Calculated properties

| Crystal | Space group | System | Method | Remark | Result | experimental value |
|---|---|---|---|---|---|---|
| tetragonal AgGaS2 | - | substitutional In impurity at the Ga site (In_Ga), 6.25% In doping | CAM-B3LYP | - | theoretical widest band gap in the vicinity of the Fermi level 4.957 eV; theoretical energy of the lowest unoccupied state relative to the highest occupied state 4.957 eV | undoped AgGaS2 (I-42d): band gap 2.62 eV (298 K) |
| triclinic PtS4F | P-1 | - | GW (G₀W₀@r2SCAN) | - | theoretical widest band gap in the vicinity of the Fermi level 2.635 eV; theoretical energy of the lowest unoccupied state relative to the highest occupied state 2.635 eV | - |
| tetragonal Y2VPO8 | I-4m2 | - | LDA+U | - | theoretical widest band gap in the vicinity of the Fermi level 3.190 eV; theoretical energy of the lowest unoccupied state relative to the highest occupied state 3.190 eV | - |
| Ba3Fe3Si2TaO14 | P321 | - | hybrid DFT (HSE06) | not the ground state | theoretical widest band gap in the vicinity of the Fermi level 3.861 eV; theoretical energy of the lowest unoccupied state relative to the highest occupied state 3.861 eV; largest on-site spin moment 4.001 μ_B | - |
| In5Ga3Se7S | P1 | neutral Se interstitial, 32-atom cell | B1WC | - | theoretical widest band gap in the vicinity of the Fermi level 1.318 eV; theoretical energy of the lowest unoccupied state relative to the highest occupied state 1.318 eV | - |
| chalcopyrite ZnSnP2 | I-42d | Co substituting for Sn, 1 in 8 | HSE12 | doubtful | theoretical widest band gap in the vicinity of the Fermi level 1.002 eV | ZnSnP2 (chalcopyrite, I-42d): band gap 1.45 eV (300 K, direct, undoped) |
| orthorhombic ordered Hf0.25Zr0.75O2 | C222 | neutral missing Zr atom (v_Zr) (site 1 of 2), 36-site supercell | hybrid DFT (HSE06) | - | theoretical widest band gap in the vicinity of the Fermi level 2.903 eV; theoretical energy of the lowest unoccupied state relative to the highest occupied state 2.221 eV; net μ_spin per cell 4 μ_B; largest on-site spin moment 0.763 μ_B | - |
| monoclinic BaV3O8 | P21/m | substitutional Mn impurity at the vanadium site (Mn_V) (site 1 of 3), 1/12 substitution | DFT (r2SCAN) | - | theoretical widest band gap in the vicinity of the Fermi level 0.712 eV | - |
| wurtzite ZnTe | P63mc | substitutional Sc impurity at the Zn site (Sc_Zn), 1/18 substitution | hybrid DFT (HSE06) | - | theoretical widest band gap in the vicinity of the Fermi level 1.975 eV; theoretical energy of the lowest unoccupied state relative to the highest occupied state 0.081 eV; largest on-site spin moment 0.640 μ_B | ZnTe (P63mc): band gap 2.3 eV (nanostructure, micro-photoluminescence of single nanowires at room temperature) |
| NaNiF3 | Cmcm | neutral F vacancy (site 1 of 2), 30-atom cell | OFR2 | not the ground state | theoretical widest band gap in the vicinity of the Fermi level 0.701 eV; theoretical energy of the lowest unoccupied state relative to the highest occupied state 0.701 eV | - |
| Mg2Cd2SeTe3 | Pmm2 | - | hybrid DFT (HSE06) | - | theoretical widest band gap in the vicinity of the Fermi level 2.080 eV; theoretical energy of the lowest unoccupied state relative to the highest occupied state 2.080 eV | - |
| monoclinic Ca2LaRuO6 | Pc | substitutional Cl impurity at the O site (Cl_O) (site 4 of 6), 1/24 substitution | hybrid DFT (HSE06) | not the ground state; doubtful | theoretical widest band gap in the vicinity of the Fermi level 1.215 eV | - |